First-principles data

| compound | space group | case | theory | remark | result | lab value |
|---|---|---|---|---|---|---|
| CGe2O6 | C222, No. 21 | - | PBE | doubtful | harmonic mean of the directional hole effective masses 3.394 m0 | - |
| ordered W0.5Mo0.5Se2 | - | two-dimensional (2D) nanosheet, -0.8% biaxial strain in its plane | optB86b-vdW | - | harmonic mean of the directional hole effective masses 0.552 m0 | - |
| GaAl6N7 | R3m | +3% biaxial strain in the (0001) plane | LDA | - | harmonic mean of the directional hole effective masses 0.954 m0 | - |
| Al2LaLuO6 | R32, No. 155 | +1% uniaxial strain along [0001] | PBEsol | doubtful | harmonic mean of the directional hole effective masses 0.940 m0 | - |
| Mg4O8SiSn | F-43m, No. 216 | +3% biaxial strain in the (001) plane | PBE+D3(BJ) | doubtful | harmonic mean of the directional hole effective masses 2.909 m0 | - |
| 2H-Se2W | - | +3% shear strain between [1-100] and [0001] | GFN1-xTB (tight binding) | - | harmonic mean of the directional hole effective masses 0.772 m0; strain energy 0.871 meV/atom; τ 0.469 GPa | Se2W (1H monolayer, P63/mmc): hole mass = 0.4 m_e (monolayer, doped, scanning SET compressibility) |
| MoSSe | C2/m, No. 12 | -2% biaxial strain in the (100) plane | GFN1-xTB (tight binding) | doubtful: it relaxed to a cell whose proportions differ from the given one's by over 8% | harmonic mean of the directional hole effective masses 1.401 m0; strain energy 8.291 meV/atom; average in-plane stress (σ_xx + σ_yy)/2 (tensile > 0) -3.610 GPa | - |
| Cd2SeTe4Zn3 | R3m, No. 160 | -2.4% uniaxial strain along [1-100], other dimensions held | PBEsol | - | harmonic mean of the directional hole effective masses 0.226 m0; strain energy 4.595 meV/atom; stress along the uniaxial loading direction (positive for tension) -1.942 GPa | - |
| InAlSeTe | P3m1 | +0.8% biaxial strain in the (0001) plane | rev-vdW-DF2 | - | harmonic mean of the directional hole effective masses 0.727 m0; strain energy 0.875 meV/atom; average in-plane stress (σ_xx + σ_yy)/2 (tensile > 0) 0.589 GPa | - |
| C2HfSi | R3m, No. 160 | - | PBEsol | doubtful | harmonic mean of the directional hole effective masses 1.206 m0 | - |
| Li2NbO6Ta | R3, No. 146 | - | PBEsol | - | harmonic mean of the directional hole effective masses 1.945 m0 | - |
| ordered Cd0.75Zn0.25Se | P3m1, No. 156 | -2.25% biaxial strain in the (0001) plane, other dimensions held | PBEsol | - | harmonic mean of the directional hole effective masses 0.180 m0; strain energy 11.49 meV/atom; average in-plane stress (σ_xx + σ_yy)/2 (tensile > 0) -2.938 GPa | - |
| Ca2F6Sr | I4/mmm, No. 139 | - | r²SCAN+D3(BJ) | doubtful | harmonic mean of the directional hole effective masses 2.119 m0 | - |
| double perovskite Ba2MoO6Zn | - | - | r2SCAN | doubtful | harmonic mean of the directional hole effective masses 0.836 m0 | - |
| AsGe2P3Zn2 | C2, No. 5 | at 1.5 GPa | SCAN | - | harmonic mean of the directional hole effective masses 0.209 m0 | - |
| H2O | P4_2nm, No. 102 | +3.6% uniaxial strain along [001] | rev-vdW-DF2 | - | harmonic mean of the directional hole effective masses 2.370 m0; strain energy 0.414 meV/atom; stress along the uniaxial loading direction (positive for tension) 0.775 GPa | - |